RbAgO (I4/mmm): calculated and measured properties

Volume
- measured: 23.74 Å³/atom (diffraction)
- calculated, PET-OMAD-S+D3(BJ) (machine-learned potential): 22.52 Å³/atom
- calculated, SevenNet-0+D3(BJ) (machine-learned potential): 24.46 Å³/atom
- calculated, r2SCAN+rVV10: 23.68 Å³/atom
- calculated, DFT-HSE06: 25.02 Å³/atom
- calculated, PET-OMat-S (machine-learned potential): 25.52 Å³/atom
- calculated, WC: 23.92 Å³/atom
- calculated, DFT-r2SCAN: 24.4 Å³/atom
- calculated, PBE+D4: 24.95 Å³/atom
- calculated, PET-OMAD-S (machine-learned potential): 23.9 Å³/atom
- calculated, DFT-PBE: 25.61 Å³/atom
- calculated, DFT (LDA): 22.7 Å³/atom
- calculated, DFT-PBEsol: 23.84 Å³/atom
- calculated, MACE-MPA-0+D3(BJ) (machine-learned potential): 24.55 Å³/atom
- calculated, PBE+D3(BJ): 24.33 Å³/atom

Lattice constant a
- measured: 10.025 Å (diffraction)
- calculated, DFT-PBEsol: 9.95 Å
- calculated, DFT-PBE: 10.2 Å
- calculated, DFT-r2SCAN: 10.05 Å

Lattice constant c
- measured: 5.67 Å
- calculated, DFT-r2SCAN: 5.802 Å
- calculated, DFT-PBE: 5.906 Å
- calculated, DFT-PBEsol: 5.777 Å